DFT results

| Formula | Symmetry | Case | Functional | Remark | Result | measured |
|---|---|---|---|---|---|---|
| NbPbF6 | Fm-3m | (110) face, 9.4 Å thin film | r2SCAN | doubtful: a missing or small moment may come from starting with too little spin, or none | density of states N(E) averaged over approximately EF ± 0.2 eV 1.056 states/eV per atom | - |
| AlCu7 | R-3m | (11-20) face, 3.9 Å thin film | r2SCAN | - | work function φ 4.5 eV | - |
| Ga2AuMgBa | Imm2 | (010) face, 11.4 Å thin film | LDA | - | computed band-gap energy 0.0 eV | - |
| In3Hf10Sb3 | P-62m | substitutional tin on the indium site, 1/6 substitution | PBEsol | - | density of states N(E) averaged over approximately EF ± 0.4 eV 0.644 states/eV per atom | - |
| Cu3K2Se4O12 | P-1 | neutral vacant selenium site (site 1 of 2), 42-atom simulation cell, with respect to the elemental phases | r2SCAN+D4 | doubtful: it includes the strain energy of another functional's geometry | E_f 4.9 eV | - |
| Ag10LaSr | Pmmm | substitutional gold on the silver site (site 2 of 5), 1/20 substitution | PET-OMAD-S (machine-learned potential) | - | substitution energy -0.4 eV | - |
| BiSc6O12 | R-3 | neutral argon at an interstitial site, 38-atom simulation cell | PBEsol | - | maximum atomic displacement in the host lattice 2.484 Å | - |
| Ti2HfSiO8 | Imm2 | - | r2SCAN | - | directionally averaged hole effective mass (harmonic mean) 1.879 m₀ | - |
| Cr2Rh3Zn | P4/mmm | (101) surface, 8.5 Å film | vdW-DF-C09 | - | computed band-gap energy 0.0 eV | - |
| MnLiSb | P4/nmm | neutral lithium-on-manganese antisite defect, 24-atom simulation cell | PBEsol+DMFT | - | long-time d-shell moment in the paramagnet (maximum over sites) 4.728 μB; maximum instantaneous local moment of a d shell 4.759 μB | - |
| CsLiMgS2 | C2/m | neutral Mg vacancy, 30-atom cell | r2SCAN | - | average outward breathing displacement of the defect's nearest neighbours 0.146 Å; maximum atomic displacement in the host lattice 0.208 Å | - |
| Cd2ZnBeSeTe3 | Cm | - | PET-OMAD-S (machine-learned potential) | - | GH 19.18 GPa; Hill Young's modulus EH 50.78 GPa; highest Gamma-point phonon wavenumber of the calculated cell 428.1 cm^-1; enthalpy of mixing ΔH_mix from the Cm end members BeZn3SeTe3 and BeCd3SeTe3 5.992 meV atom⁻¹; VRH Poisson's ratio 0.324; longitudinal wave velocity of the polycrystalline aggregate 3.605 km/s | - |
| Ag4V3 | Fmmm | - | r2SCAN | doubtful: the cells may differ in a second way, such as a distortion that only some of them made, so their differences needn't come from the stated change | density 8.861 g/cc; mean nearest-neighbour distance 2.611 Å; average bond length from V to its 14 closest atoms 2.854 Å | - |
| W7Ta | P-4m2 | neutral hydrogen at an interstitial site, in the tungsten-rich limit, using a cell of 32 atoms | r2SCAN+SOC | doubtful: it includes the strain energy of another functional's geometry | E_f 0.2 eV | - |
| Ga5As2Sb3 | I-4m2 | - | HSE06 | - | computed max. energy gap near EF 0.700 eV; computed highest occupied to lowest unoccupied eigenvalue gap 0.700 eV | - |
| La6Ge3I5 | P-1 | substitutional tellurium on the iodine site (site 2 of 3), 1/10 substitution | HSE06 | - | substitution energy 0.6 eV | - |
| Ti4Si2CN | P-3m1 | substitutional aluminum on the silicon site, 1/8 substitution | r2SCAN | - | substitution energy 0.2 eV | - |
| PtMg4Si2 | R-3m | (11-20) face, 11.0 Å thin film | HISS | - | computed band-gap energy 0.0 eV | - |
| In2Ge2O7 | Fd-3m | Li substituting for Ge, 1 in 8 | HSE06 | - | computed max. energy gap near EF 1.141 eV; computed highest occupied to lowest unoccupied eigenvalue gap 0.220 eV; total spin magnetic moment of the cell 3 μB; largest local spin magnetic moment μ_spin 0.486 μB | undoped In2Ge2O7 (C2/m): band gap = 4.43 eV |
| KAgReCl6 | P312 | - | MACE-MPA-0 (machine-learned potential) | - | formation enthalpy -1.0 eV atom⁻¹ | - |
| Al4CuNiRu2 | I4mm | (100) face, 4.0 Å thin film | HSE06 | - | density of states N(E) averaged over approximately EF ± 0.2 eV 0.433 states/eV per atom | - |
| Ga2AlN3 | P-4m2 | neutral Ga vacancy (site 1 of 3), 48-atom cell | r2SCAN0 | doubtful: the cell, or its vacuum, may be too small for this result | computed max. energy gap near EF 2.054 eV; computed highest occupied to lowest unoccupied eigenvalue gap 2.054 eV; total spin magnetic moment of the cell 1 μB; largest local spin magnetic moment μ_spin 0.421 μB | Ga2AlN3 (alloy, P63mc): band gap = 4.09 eV (film, photoluminescence peak) |
| Al3ZnY2 | Fmmm | neutral vacant zinc site, 36-atom simulation cell, with respect to the elemental phases | MACE-MPA-0 (machine-learned potential) | - | E_f 1.6 eV | - |
| TaCa6O8 | I4/mmm | substitutional nitrogen on the oxygen site (6-fold site), 1/16 substitution | PBEsol | - | density of states N(E) averaged over approximately EF ± 0.4 eV 0.242 states/eV per atom | - |
| In4WMoNa2F12 | I4/mmm | - | LDA | - | magnetic moment 0.0 μ_B/atom | - |
| Mo8WTa2 | C2/m | - | MACE-MPA-0 (machine-learned potential) | - | volume per atom 16 A^3/atom | - |
| AlCrTiC | P-6m2 | - | HISS | - | density of states N(E) averaged over approximately EF ± 0.4 eV 0.447 states/eV per atom | - |
| WV2O6 | P42/mnm | (001) surface, 8.6 Å film | r2SCAN | doubtful: it includes the strain energy of another functional's geometry | surface energy σ 1.4 J/m^2 | - |
| In4AlP4As | I-4m2 | Zn substituting for In (next to 4 P), 25% Zn | TASK | - | computed max. energy gap near EF 1.877 eV; computed highest occupied to lowest unoccupied eigenvalue gap 0.000 eV | - |
| SnZrTe4 | P2/m | freestanding sheet, 1-layer | rVV10 | doubtful | density of states N(E) averaged over approximately EF ± 0.2 eV 0.393 states/eV per atom | - |
| RuSn2 | I4/mcm | Ca substituting for Sn, 1 in 16 | PBEsol | - | density of states N(E) averaged over approximately EF ± 0.4 eV 0.678 states/eV per atom | - |
| Y3LuSi4 | Cm | - | PBEsol | - | density of states N(E) averaged over approximately EF ± 0.4 eV 0.522 states/eV per atom; GH 70.23 GPa; Hill Young's modulus EH 170.0 GPa; highest Gamma-point phonon wavenumber of the calculated cell 358.1 cm^-1; enthalpy of mixing ΔH_mix from the Cmcm end members YSi and LuSi 5.906 meV atom⁻¹; VRH Poisson's ratio 0.210 | - |